When C$_{10}$H$_{10}$Cl$_{2}$CuN$_{2}$ (space group P2$_{1}$/c) is calculated with r2SCAN+rVV10, the cell volume per atom is 10.6 Å3/atom.

When Tl2SiSeS2 (space group P-1) is calculated with r2SCAN+rVV10, the cell volume per atom is 26.7 Å3/atom.

When Pd7Ge2Bi (space group I4/mmm) is calculated with DFT-r2SCAN, the cell volume per atom is 16.7 Å3/atom.

We ran DFT-r2SCAN on Al3 Ga3 Mg2 (space group Pmmm) and found that its cell volume per atom is 17.4 Å3/atom.

We ran DFT-r2SCAN on Au4 Ca5 In1 (space group P4/mmm) and found that its cell volume per atom is 24.4 Å3/atom.

We ran DFT-r2SCAN on La3InSn3 (space group C2/m) and found that its cell volume per atom is 30.8 Å3/atom.

We ran r2SCAN+U on Br2 Cu3 H6 Ni1 O6 (space group R-3m) and found that its cell volume per atom is 10.9 Å3/atom.

We ran DFT-r2SCAN on As1 Mo1 Na1 O6 (space group Pca2$_{1}$) and found that its cell volume per atom is 13.9 Å3/atom.

We ran DFT-r2SCAN on Ba2Au6GaSi (space group Fm-3m) and found that its cell volume per atom is 24.7 Å3/atom.

We ran DFT-r2SCAN on Bi1 O5 Y2 (space group P2$_{1}$/c) and found that its cell volume per atom is 13.7 Å3/atom.

We ran r2SCAN+rVV10 on Ag1 Br6 Cs2 Tl1 (space group Fm-3m) and found that its cell volume per atom is 33.7 Å3/atom.

When Au4 Mg4 Sr3 (space group Immm) is calculated with DFT-r2SCAN, the cell volume per atom is 25.0 Å3/atom.

We ran r2SCAN+rVV10 on I5 In1 Sn2 (space group I4/mcm) and found that its cell volume per atom is 36.6 Å3/atom.

We ran DFT-r2SCAN on C2 Hf4 Mg1 Sn1 (space group P-6m2) and found that its cell volume per atom is 17.8 Å3/atom.

When BaSrAuP (space group F-43m) is calculated with r2SCAN+rVV10, the cell volume per atom is 28.1 Å3/atom.

We ran r2SCAN+rVV10 on Rb2Na2GeS4 (space group C2/c) and found that its cell volume per atom is 27.4 Å3/atom.

We ran DFT-r2SCAN on La3Au4Zn4 (space group Immm) and found that its cell volume per atom is 22.4 Å3/atom.

We ran DFT-r2SCAN on Cu1 Ir1 Sc1 Sn1 (space group F-43m) and found that its cell volume per atom is 16.5 Å3/atom.

When Hf1 V2 (space group P6$_{3}$/mmc) is calculated with DFT-r2SCAN, the cell volume per atom is 16.7 Å3/atom. Experimentally, Hf1 V2 (Fd-3m) has a volume of 16.80 Å³/atom (diffraction).

We ran r2SCAN+rVV10 on K2 S2 Tl1 (space group Cmc2$_{1}$) and found that its cell volume per atom is 29.2 Å3/atom.

When Cu1 Fr1 Lu1 S3 (space group Cmcm) is calculated with r2SCAN+rVV10, the cell volume per atom is 25.7 Å3/atom.

We ran DFT-r2SCAN on Cr2 Cu1 O8 Sr1 (space group P-1) and found that its cell volume per atom is 12.4 Å3/atom.

When Ca1 La1 Pt1 Zn1 (space group Amm2) is calculated with DFT-r2SCAN, the cell volume per atom is 25.3 Å3/atom.

When Ni5 Sb1 Sc1 (space group P4/mmm) is calculated with DFT-r2SCAN, the cell volume per atom is 13.8 Å3/atom.